Simulation summary

formula & space group & case & functional & result & lab value \\
\hline
ν-SmBO$_3$ & - & - & DFT-r2SCAN & E$_f$ -3.3 eV/atom & - \\
EuHF$_3$ & P2$_1$/m, monoclinic & - & DFT-r2SCAN & E$_f$ -3.2 eV/atom & - \\
Ca$_2$MnOsO$_6$ & P2$_1$/c, monoclinic & - & r2SCAN+U & average volume per atom 11 Å^3/atom & - \\
MgS2O7 & P212121 & - & DFT-r2SCAN & E$_f$ -1.8 eV/atom & - \\
CsSnO2F & P4/mmm & - & DFT-r2SCAN & theoretical bandgap 0.0 eV & - \\
Cs$_2$Mn$_2$CrSe$_4$ & Ibam, orthorhombic & - & DFT-HSE06 & E$_f$ -1.2 eV/atom & - \\
TiCoAuIn & P4/nmm, tetragonal & - & DFT-r2SCAN & maximum local magnetic moment 1.57 μ_B; magnetization 0.00 T; modulus of the electron spin polarization P(E$_F$) 0.0 %; FM stabilisation energy against the most favourable competing order -25 meV per magnetic atom & - \\
RaPtO3 & P63mc & - & r2SCANh & E$_f$ -1.7 eV/atom & - \\
CsSrLuCl$_6$ & R3, rhombohedral & - & DFT-PBE & E$_f$ -2.3 eV/atom & - \\
Cd(OH)2 & Cm & - & r2SCAN+D4 & mass per unit volume 4.93 g/cc; decomposition energy ΔE$_d$ (compound minus competing phases) -27 meV/atom & density = 4.81 g/cm³ (γ, monoclinic Im, powder, directly measured density, not X-ray) \\
BiSc$_2$S$_3$Br$_3$ & P2$_1$/m, monoclinic & - & r2SCAN+rVV10 & magnetic moment per atom 0.0 Bohr magnetons per atom & - \\
NaIn$_5$Se$_4$S$_4$ & F$\bar{4}$3m, cubic & - & r2SCAN+rVV10 & incompressibility 58 GPa & - \\
SrSc2Ac2O7 & I4/mmm & - & DFT-PBE & magnetic moment per atom 0.0 Bohr magnetons per atom & - \\
ZrSbO$_3$F$_3$ & R3, rhombohedral & - & DFT-r2SCAN & incompressibility 30 GPa & - \\
LiReO4 & P3121 & gap: HSE06, wavelength: 589, thickness: 500 & r2SCAN with independent particles and HSE06's gap, at long wavelengths & long-wavelength refractive index (IPA) 1.76; zero-frequency birefringence at the independent-particle level 0.007 & - \\
CoF$_3$ & C2/c, monoclinic & - & spin-polarised G₀W₀@HSE06 (with PBE+U's spin-orbit coupling added) & energy separation between spin-up and spin-down conduction band minima from one-shot GW on HSE06 with spin-orbit interaction 0.00 eV; HSE06+G0W0 band gap with spin-orbit coupling 5.62 eV; energy of the lowest unoccupied d state above the CBM (G0W0 on HSE06, with SOC) 0.00 eV & - \\
LiBaAlSb$_2$ & P3m1, trigonal & - & DFT-r2SCAN & average volume per atom 30 Å^3/atom & - \\
LiH & I$\bar{4}$3d, cubic & - & DFT-PBE & average volume per atom 10 Å^3/atom & LiH (Fm-3m): volume = 8.45 Å³/atom (diffraction) \\
NaNi$_2$AlO$_6$ & Cm, monoclinic & NSP calculation & r2SCAN+rVV10 & G 50 GPa; Young's modulus E 127 GPa & - \\
NbCoBe4 & P6/mmm & - & DFT-r2SCAN & E$_f$ -0.2 eV/atom & - \\
Li$_6$NbPS$_8$ & Pm, monoclinic & - & DFT-HSE06 & theoretical bandgap 3.3 eV & - \\
Co$_5$Fe$_4$S$_8$ & F$\bar{4}$3m, cubic & - & DFT-PBE & mass per unit volume 5.39 g/cc; decomposition energy ΔE$_d$ (compound minus competing phases) 56 meV/atom; crystal binding energy relative to isolated atoms 4.50 eV/atom; density of states at the Fermi level 0.65 per eV per atom & - \\
PdBr$_2$ & C2/m, monoclinic & - & r2SCAN+rVV10 & theoretical bandgap 0.5 eV & - \\
Be$_6$Fe$_2$O$_9$ & Cm, monoclinic & - & r2SCAN+U & incompressibility 175 GPa & - \\
BeSiC & Cmcm, orthorhombic & - & DFT-r2SCAN & magnetic moment per atom 0.0 Bohr magnetons per atom & - \\
RbKMg2F6 & Fm-3m & - & DFT-HSE06 & theoretical bandgap 9.4 eV & - \\
KTb$_2$CuSe$_4$ & Cmcm, orthorhombic & - & DFT-PBE & average volume per atom 26 Å^3/atom & - \\
WReRuGa & F$\bar{4}$3m, cubic & - & DFT-PBE & E$_f$ 0.0 eV/atom & - \\
Li$_2$MgBr$_4$ & Cmmm, orthorhombic & - & DFT-r2SCAN & average volume per atom 24 Å^3/atom & - \\
La$_4$Rh$_3$As$_2$Te$_2$ & Imm2, orthorhombic & - & DFT-PBE & E$_f$ -1.3 eV/atom & - \\
FeRh3PdAl3 & R-3m & - & DFT-r2SCAN & mass per unit volume 8.53 g/cc; crystal binding energy relative to isolated atoms 5.35 eV/atom; density of states at the Fermi level 0.483 per eV per atom & - \\
Lu$_2$WO$_6$ & Fddd, orthorhombic & - & DFT-r2SCAN & magnetic moment per atom 0.0 Bohr magnetons per atom & - \\